First-principles data

We ran DFT-PBEsol on intermetallic NbRuRhCu (P4mm, no. 99) and found that its lowest zone-center optical phonon frequency (negative if imaginary) is 127.3 cm^-1.

When body-centered tetragonal Sn (I4/mmm, no. 139) is calculated with PBE+D3(BJ), the volume per atom is 27.3 Å3/atom. In the lab, it shows a volume of 29.51 Å³/atom (diffraction).

We ran DFT-PBEsol on bcc Ba (remark: doubtful) and found that its length of lattice vector a is 4.881 angstrom and its avg. NN distance rNN is 4.227 angstrom. Experiment gives it a = 5.015 Å (bcc).

We ran vdW-DF-C09 on Cr3Si-type CoV3 (at the lattice parameters of V3Rh) and found that its computed VBM–CBM gap is 0.00 eV.

We ran DFT (LDA) on TiNbN2 (P-6m2) and found that its ΔHf is -1.73 eV per atom.

We ran DFT-PBE on the gallium aluminum phosphide Ga3AlP4 (P-4m2, no. 115) and found that its volume per atom is 20.9 Å3/atom.

We ran MACE-MPA-0 (machine-learned potential) on NbTiCAs (P4/mmm, no. 123) and found that its ΔHf is -0.22 eV per atom.

We ran DFT (LDA) on B2NP (P3m1, no. 156) (remark: without LO-TO splitting) and found that its highest phonon wavenumber at q = 0 (without LO–TO splitting) is 974 cm^-1.

We ran DFT-PBE on intermetallic TiAl (Pnma, no. 62) and found that its volume per atom is 16.3 Å3/atom.

When zinc-blende ZnSe (F-43m) (at 1 GPa) is calculated with Stillinger-Weber (force field), the volume per atom is 22.4 Å3/atom. When ZnSe (F-43m) at ambient pressure is measured, the volume is 22.55 Å³/atom (diffraction).

We ran DFT-PBEsol on NbVCB (R3m, no. 160) (at the lattice parameters of VNbCN) and found that its ρph(300 K) in the ab plane is 27.27 uOhm cm, its c-axis ρe-ph at 300 K is 25.39 uOhm cm, its EPC constant λ is 0.604 and its electronic mean free path ℓ at 300 K is 4.566 nm.

When RuIrGeSi (P4mm) is calculated with DFT (r2SCAN), the length of lattice vector a is 2.897 angstrom, the lattice parameter c is 6.425 angstrom, the crystal density is 12.13 g/cm^3 and the avg. NN distance rNN is 2.540 angstrom.

We ran PET-OMat-S (machine-learned potential) on the tantalum nitride TaN (P6_3/mmc, no. 194) and found that its lowest zone-center optical phonon frequency (negative if imaginary) is 130.9 cm^-1.

We ran DFT-PBE on TaW2Ti (Pmmm) and found that its lowest zone-center optical phonon frequency (negative if imaginary) is 122.3 cm^-1.

When tetragonal TiH2 is calculated with DFT (LDA) (remark: doubtful), the Fermi velocity averaged over the Fermi surface is 2.454 10⁵ m/s.

When intermetallic TaNbMo2 (Fm-3m, no. 225) is calculated with DFT-PBEsol, the DOS near EF (about ±0.2 eV) is 0.583 states/eV per atom, the Fermi velocity averaged over the Fermi surface is 8.119 10⁵ m/s, the G_VRH is 91.09 GPa, the Hill-averaged Young's modulus is 242.7 GPa, the C11 is 409.1 GPa and the C12 is 156.5 GPa.

When body-centered cubic V (-0.75% (110) biaxial strain) is calculated with MEAM (force field), the volume per atom is 13.8 Å3/atom. In experiments on unstrained V (Im-3m), the volume is 13.83 Å³/atom (diffraction).

We ran DFT-PBEsol on wurtzite AlSb and found that its volume per atom is 29.3 Å3/atom. In the lab, AlSb (F-43m) shows a volume of 28.86 Å³/atom (diffraction).

When the rubidium mercury oxide Rb2HgO2 (I4/mmm, no. 139) (at the lattice parameters of Cs2HgO2) is calculated with DFT-PBEsol, the avg. NN distance rNN is 2.316 angstrom and the mean distance d_avg of the 5 nearest atoms from the Rb site is 3.066 angstrom.

When rutile SnO2 (P4_2/mnm, no. 136) (initial structure: rutile) is calculated with DFT-PBE, the volume per atom is 12.5 Å3/atom. As measured, SnO2 (P42/mnm) has a volume of 11.92 Å³/atom (diffraction).

When zinc-blende InP (uniaxial [111] strain of -1%) is calculated with SCAN, the total energy per atom referenced to zero strain is 1.237 meV atom⁻¹ and the σ_uniaxial (tensile > 0) is -1.236 GPa.

When SiC (Imm2, no. 44) is calculated with DFT-PBEsol, the G_VRH is 130.7 GPa, the Hill-averaged Young's modulus is 319.4 GPa, the VRH Poisson's ratio is 0.222, the polycrystalline P-wave velocity is 11.11 km s⁻¹ and the transverse sound velocity vt of the polycrystalline aggregate is 6.645 km s⁻¹. Experimentally, SiC (phase not stated) has a Poisson's ratio of 0.17 (ceramic grade SiC-1), a longitudinal speed of sound of 11.6 km/s and a transverse speed of sound of 7.27 km/s (approximate). Experimentally, SiC (α, P63mc) has a shear modulus of 177 GPa (ceramic, sintered) and a Young's modulus of 480 GPa (ceramic, hot-pressed).

We ran optB86b-vdW on berndtite (SnS2) (P-3m1, no. 164) (-1% (0001) biaxial strain) and found that its directionally averaged hole effective mass (harmonic mean) is 0.943 m0, its total energy per atom referenced to zero strain is 2.206 meV atom⁻¹ and its average in-plane stress (tensile positive) is -1.486 GPa.

When D022 Al3Ti is calculated with rVV10, the DOS near EF (about ±0.2 eV) is 0.438 states/eV per atom and the Fermi velocity averaged over the Fermi surface is 4.604 10⁵ m/s.